Simulation summary

At the HSE06 level, Ru substituting for Mg in MgSiO3 post-perovskite (Cmcm) (1 in 12) shows a calculated widest gap near the Fermi level of 4.168 eV and a calculated gap between filled and empty levels of 4.168 eV. In experiments on undoped MgSiO3 (enstatite, Pbca), the band gap is 8.8 eV (300 K, normal-incidence specular reflectance). At the HSE12s level, a neutral S antisite on the Se site (S_Se) in K2PbSSe (P-1) (30-atom cell) shows a calculated widest gap near the Fermi level of 1.694 eV and a calculated gap between filled and empty levels of 1.694 eV. According to PBEsol, a Pt atom occupying a Mg lattice site (Pt_Mg) (6-fold site) in ordered inverse spinel magnesium orthotitanate (1 in 8) has a calculated widest gap near the Fermi level of 1.115 eV and a calculated gap between filled and empty levels of 1.115 eV. At the HSE06 level, a neutral Zn monovacancy (V_Zn) in Cu2ZnGeS3Te (Cm) (32-atom cell) (remark: doubtful: the run may have ended in a false, metastable or unconverged electronic or spin state) shows a calculated widest gap near the Fermi level of 1.002 eV and a calculated gap between filled and empty levels of 0.000 eV. At the HSE06 level, Sr4BiBr5 (C2/m) shows a calculated widest gap near the Fermi level of 1.900 eV and a calculated gap between filled and empty levels of 1.900 eV. At the HISS level, a neutral Sn monovacancy (V_Sn) in Si3Ge2Sn (I-4m2) (30-atom cell) shows a calculated widest gap near the Fermi level of 0.303 eV and a calculated gap between filled and empty levels of 0.303 eV. According to HSE06, a Mo atom occupying a Re lattice site (Mo_Re) in Li5ReN4 (Pmmn) (1 in 4) has a calculated widest gap near the Fermi level of 2.779 eV, a calculated gap between filled and empty levels of 1.134 eV, a net spin moment of the cell of 1 μB and a largest spin moment on one atom of 0.345 μB. According to PBE0, Ru substituting for Sn in Sn6SiO8 (I-4m2) (1 in 12) has a calculated widest gap near the Fermi level of 2.156 eV and a calculated gap between filled and empty levels of 2.156 eV. According to GW (G0W0@r2SCAN), orthorhombic magnesium silicon nitride (Pna2_1) has a calculated widest gap near the Fermi level of 5.975 eV and a calculated gap between filled and empty levels of 5.975 eV. Experimentally, it has a band gap of 5.6 eV (X-ray emission and absorption). At the r²SCAN level, β-indium sulfide shows a calculated widest gap near the Fermi level of 1.401 eV and a calculated gap between filled and empty levels of 1.401 eV. When it is measured, the band gap is 2.0 eV (beta, tetragonal, single crystal, optical absorption). At the PBEsol level, a neutral Ge monovacancy (V_Ge) (site 1 of 7) in SnGe7Se3Te5 (Pm) (32-atom cell) shows a calculated widest gap near the Fermi level of 0.244 eV and a calculated gap between filled and empty levels of 0.000 eV. According to HSE06, wolframite-type magnesium tungstate has a calculated widest gap near the Fermi level of 4.857 eV and a calculated gap between filled and empty levels of 4.857 eV. As measured, MgWO4 (P2/c) has a band gap of 4.06 eV (wolframite, monoclinic). According to HISS, chalcopyrite zinc tin antimonide has a calculated widest gap near the Fermi level of 0.898 eV and a calculated gap between filled and empty levels of 0.898 eV. Measurements on ZnSnSb2 (I-42d) find a band gap of 0.4 eV (chalcopyrite, 298 K). At the mBEEF level, a Cl atom occupying a Se lattice site (Cl_Se) (site 1 of 3) in BaYBSe4 (P2_1/m) (1 in 16) (remark: doubtful) shows a calculated widest gap near the Fermi level of 0.915 eV. According to B1WC, the neutral Pb self-interstitial (Pb_i) in Cs2PbF6 (P-3m1) (27-atom cell) has a calculated widest gap near the Fermi level of 2.650 eV and a calculated gap between filled and empty levels of 2.528 eV. At the HSE06 level, CsBaIrH6 (F-43m) shows a calculated widest gap near the Fermi level of 4.152 eV and a calculated gap between filled and empty levels of 4.152 eV. At the PBEsol level, an As atom occupying an O lattice site (As_O) in spinel zinc gallate (Fd-3m) (1 in 16) (remark: doubtful) shows a calculated widest gap near the Fermi level of 0.598 eV. According to HSEsol, a neutral Sn monovacancy (V_Sn) in a sheet of PdSnSe4 (36-atom cell) has a calculated widest gap near the Fermi level of 0.712 eV and a calculated gap between filled and empty levels of 0.712 eV. According to mBJ, a neutral In antisite on the Na site (In_Na) (site 3 of 3) in Na3InCl6 (R3) (30-atom cell) has a calculated widest gap near the Fermi level of 3.064 eV and a calculated gap between filled and empty levels of 3.064 eV. At the r2SCAN+D3(BJ)-ATM level, X1-lanthanum oxyorthosilicate shows a calculated widest gap near the Fermi level of 5.126 eV and a calculated gap between filled and empty levels of 5.126 eV. When La2SiO5 (P21/c) is measured, the optical gap is 4.94 eV (undoped, indirect Tauc plot, diffuse reflectance). At the HSE06 level, a Pb atom occupying an Ag lattice site (Pb_Ag) in stannite-type silver zinc tin sulfide (1 in 8) shows a calculated widest gap near the Fermi level of 1.289 eV and a calculated gap between filled and empty levels of 0.000 eV. According to HSE06, BeZnGe2As4 (I-4) has a calculated widest gap near the Fermi level of 1.334 eV and a calculated gap between filled and empty levels of 1.334 eV. According to HSE06, Ge substituting for P (site 4 of 8) in InAl7P8 (Cm) (1 in 24) has a calculated widest gap near the Fermi level of 1.479 eV and a calculated gap between filled and empty levels of 0.000 eV. At the HSE06 level, Hf2N2O (P21/m) shows a calculated widest gap near the Fermi level of 2.290 eV and a calculated gap between filled and empty levels of 2.290 eV.